β-K2SO4-type Rb2CoCl4: calculated and measured properties

### Volume
| source | value | notes |
|---|---|---|
| measured | 30.68 Å³/atom | diffraction |
| r2SCAN+U+rVV10 | 29.31 Å³/atom | calculated |